SOGGA run on orthorhombic PdSr₃As₄ (space group Immm) finished: mean atomic volume = 26.2 Å³/atom
r²SCAN+rVV10 run on monoclinic In₂Tl₃Cl₂Br₃ (space group Cm) finished: mean atomic volume = 34.0 Å³/atom
HSE03 run on ZrS (space group P4/nmm), -1% biaxial strain in the (001) plane finished: mean atomic volume = 17.5 Å³/atom [measured: unstrained ZrS (P4/nmm): volume 19.88 Å³/atom (diffraction)]
PET-MAD-S 1.6+D3(BJ) (machine-learned potential) run on trigonal HgB₂C₈N₈ (space group P-3m1), +1.5% (0001) biaxial strain finished: mean atomic volume = 17.1 Å³/atom
PET-OMAD-S (machine-learned potential) run on Al4N3As (space group P3m1), at 3 GPa finished: mean atomic volume = 12.7 Å³/atom
AM05+U run on trigonal CuAgCl₆ (space group P312) finished: mean atomic volume = 20.8 Å³/atom
rVV10 run on triclinic tungsten thiotetrachloride (space group P-1) finished: mean atomic volume = 25.6 Å³/atom [measured: volume 26.27 Å³/atom (diffraction)]
PBEsol run on rhombohedral AlGaB₃N₅ (space group R3m), +1.5% (0001) biaxial strain finished: mean atomic volume = 8.0 Å³/atom
PET-OMAD-S (machine-learned potential) run on orthorhombic SnCaSSe (space group Pmm2) finished: mean atomic volume = 24.6 Å³/atom
ωB97X run on tetragonal silver aluminum selenide (space group P-4m2) finished: mean atomic volume = 25.1 Å³/atom [measured: AgAlSe2 (I-42d): volume 23.83 Å³/atom (diffraction)]
r²SCAN run on Ca4Ga2Al (space group R-3m) finished: mean atomic volume = 27.8 Å³/atom
PET-OMAD-S (machine-learned potential) run on tetragonal Ge₃Si₂C (space group I-4m2), external pressure of 2.5 GPa finished: mean atomic volume = 17.4 Å³/atom
HSE06 run on hexagonal Rh₃W (space group P6₃/mmc) finished: mean atomic volume = 13.8 Å³/atom [measured: volume 14.00 Å³/atom (diffraction)]
PBEsol run on WMo5 (space group Cmmm) finished: mean atomic volume = 15.4 Å³/atom
HSE03 run on Ca2Mg2AsS2Cl (space group Imm2) finished: mean atomic volume = 21.9 Å³/atom
r²SCAN run on Mg2ZnBi2 (space group P3m1) finished: mean atomic volume = 26.5 Å³/atom
HSE12s run on cubic GaCuPdIr (space group F-43m) finished: mean atomic volume = 13.4 Å³/atom
PET-MAD-S 1.6 (machine-learned potential) run on monoclinic PdRb₂AsP (space group P2₁/m) finished: mean atomic volume = 29.8 Å³/atom
r²SCAN run on orthorhombic Ag₅ZnHf₆ (space group Cmm2) finished: mean atomic volume = 19.1 Å³/atom
PBEsol run on tetragonal Zn₂AgAu₃ (space group P4/mmm) finished: mean atomic volume = 15.8 Å³/atom
HSE06 run on Ca6Si2O (space group Fm-3m) finished: mean atomic volume = 24.3 Å³/atom
r²SCAN+SOC run on rhombohedral V₃Zr₃N₄ (space group R32) finished: mean atomic volume = 12.0 Å³/atom
SCAN+rVV10 run on tetragonal NiPd₃Si₂ (space group P-4m2) finished: mean atomic volume = 14.2 Å³/atom
MACE-MPA-0 (machine-learned potential) run on CaTl2SiSe4 (space group I-42m) finished: mean atomic volume = 29.5 Å³/atom
r²SCAN run on tetragonal SbBN₂ (space group P-4m2) finished: mean atomic volume = 10.4 Å³/atom
PBEsol+D3(BJ) run on rhombohedral Al₃InP₂As₂ (space group R3m), +2% (0001) biaxial strain finished: mean atomic volume = 22.9 Å³/atom
PBEsol run on tetragonal Ag₂Na₂Br₃I (space group P4/mmm) finished: mean atomic volume = 25.4 Å³/atom
SevenNet-l3i5 (machine-learned potential) run on La3GaO (space group Pm-3m) finished: mean atomic volume = 25.7 Å³/atom
PET-MAD-S 1.6 (machine-learned potential) run on tetragonal Pd₃WTi₄ (space group P4/mmm) finished: mean atomic volume = 15.7 Å³/atom
optB88-vdW run on monoclinic AuNa₄Br₂Cl (space group P2/m) finished: mean atomic volume = 25.9 Å³/atom
PBEsol run on orthorhombic AuPt₃Ru₂V₂ (space group Fmmm) finished: mean atomic volume = 14.2 Å³/atom
PET-OMAD-S (machine-learned potential) run on tetragonal ZnBa₄ (space group I4/m) finished: mean atomic volume = 46.9 Å³/atom